According to r²SCAN, Si_Ge⁰ in GeSi4C (No. 156) (cell size N_atoms = 24) has a density of states within about 0.4 eV of the Fermi level of 0.093 states/eV per atom.
According to HSE06@PBE, a sheet of CdCl2 (R-3m) (1 layer) has an ionization energy of 8.92 eV.
At the PBEsol level, ZnSrPF (No. 129) shows a lattice constant a of 3.986 Å and a lattice constant c of 8.913 Å. When it is measured, a = 4.032, c = 9.011 Å (diffraction).
According to PBE+D3(BJ), the (110) surface of NaI (Fm-3m) (4.5 Å film) has an ionization energy of 5.80 eV. Experimentally, NaI (Fm-3m) has an ionisation energy of 7.3 eV (photoemission threshold).
According to HSE06, a sheet of ScGe2SbS5 (P3m1) (1 layer) has a calculated band gap of 1.16 eV.
At the PET-MAD-S 1.6 (machine-learned potential) level, Li4Zn4Sb3P (P-43m) shows a volume of 19.7 Å³ per atom.
According to PET-OMat-S (machine-learned potential), NbScLiNa3N4 (No. 6) has a highest zone-centre vibration of the computed cell of 603.3 cm⁻¹.
According to PBE, ordered In0.6Ga0.4P0.6As0.4 (No. 160) has a formation energy of -0.28 eV per atom.
According to rev-vdW-DF2, GeBiSbTe4 (No. 6) has a formation energy of -0.14 eV per atom.
At the PBEsol level, ordered PbTe0.75Se0.25 (No. 47) shows a shear modulus (Hill average) of 27.67 GPa, a Young's modulus (Hill average) of 69.31 GPa, a Poisson's ratio (Hill average) of 0.253, a longitudinal speed of sound in a polycrystal of 3.170 km/s, a transverse speed of sound in a polycrystal of 1.824 km/s and an elastic Debye temperature of 189.5 K.
According to LDA, a (010)-oriented surface of Si2CGe (No. 8) (slab thickness = 5.2 Å) has a density of states within about 0.2 eV of the Fermi level of 0.401 states/eV per atom.
According to vdW-DF-cx, a (110)-oriented surface of NiCo3 (No. 123) (slab thickness = 5.2 Å) has a work function of 4.48 eV.
At the r²SCAN level, AlSc2YN4 (No. 47) shows a hole mass (harmonic mean over directions) of 0.391 m_e.
According to PBE, Ni2PtCoSi4 (No. 11) (remark: doubtful: it includes the strain energy of another functional's geometry) has a formation energy of -0.51 eV per atom.
At the PBEsol level, a (010)-oriented surface of Al3Cu (No. 12) (slab thickness = 8.4 Å) shows a work function of 4.11 eV.
According to r2SCAN+D3(BJ), an isolated sheet of BiSbSe2Te (No. 160) (3L) has a mean distance to the nearest neighbour of 2.899 Å, a height between the outermost atoms of 27.00 Å and a mean spacing of the layers of 9.902 Å.
According to r²SCAN, the (110) surface of B2 RhAl (Pm-3m) (4.2 Å film) has a surface energy of 2.18 J/m².
At the HSE06@PBE level, Si3GeSn2 (No. 44) shows a calculated band gap of 0.74 eV.
According to PBE, the (11-20) surface of PdInSn (P3m1) (6.8 Å film) has a mean distance to the nearest neighbour of 2.686 Å, a distance between the film's outermost nuclei of 5.284 Å and a shortest distance between two atoms of 2.636 Å.
According to PET-OMAD-S (machine-learned potential), Mg6SeS2Te3 (No. 189) has a formation energy of -1.05 eV per atom.
At the PBE level, VMo2NbO8 (Cmm2) shows a density of 5.797 g/cm³, a mean distance to the nearest neighbour of 1.964 Å, a lattice constant a of 6.813 Å, a lattice constant b of 6.833 Å, a lattice constant c of 5.706 Å and a mean distance from Mo to its 6 nearest neighbours of 2.007 Å.
At the r2SCAN+D4 level, an isolated sheet of AlCl3 (aluminum trichloride) (No. 12) (3L) shows an electron affinity of 2.18 eV.
At the HSE06@PBE level, an isolated sheet of ordered BiOCl0.5Br0.5 (No. 11) (1-layer) shows an electron affinity of 4.46 eV.
At the PBE+D3(BJ) level, Sb_Sn (site 2 of 4) in ordered Sn0.4Si0.1Ge0.5 (No. 44) (12.5% Sb doping) shows a density of states within about 0.4 eV of the Fermi level of 0.181 states/eV per atom.
According to HSE06@PBE, Ga4TlRb3Se4Te4 (No. 21) has a calculated band gap of 1.97 eV.
According to PBEsol, Cu5Sn2Te7 (No. 5) has a density of states within about 0.4 eV of the Fermi level of 0.271 states/eV per atom.
At the PBE level, Pb2Si3CGe4 (No. 8) shows a density of 6.097 g/cm³, a mean distance to the nearest neighbour of 2.387 Å, a lattice constant a of 22.15 Å, a lattice constant b of 3.105 Å, a lattice constant c of 6.461 Å and a β of the conventional cell of 100.7 °.
According to HSEsol, InAlZnO4 (R3m) has a calculated smallest direct gap of 3.369 eV.
At the PBE level, a (110)-oriented surface of sphalerite-type cadmium selenide (slab thickness = 13.2 Å) shows a calculated smallest direct gap of 1.091 eV. Experimentally, bulk CdSe (sphalerite, F-43m) has a band gap of 1.7 eV (300 K, direct).
At the PBE0@PBE level, V_O⁰ (next to 1 Ga and 3 In) in ordered InGa0.5Al0.5O3 (No. 187) (cell size N_atoms = 30) shows a calculated gap between filled and empty levels of 1.519 eV.
According to PBEsol, N substituting for O (next to 2 Zr) in Pb2ZrTiO6 (Amm2) (16.7% N) has a lattice constant a of 7.890 Å, a lattice constant b of 5.806 Å, a lattice constant c of 6.040 Å, a mean distance from the doped site to its 2 nearest neighbours of 2.134 Å and a change in volume per atom of 1.766 %.
At the PBE+D3 level, I substituting for Se (site 2 of 2) in Al4TeSe2S (P3m1) (1 in 8) (remark: doubtful: the moment doesn't fit the electron count, so bands are partly filled on this k-mesh) shows a net spin moment of the cell of 0.778 μB and a largest spin moment on one atom of 0.036 μB.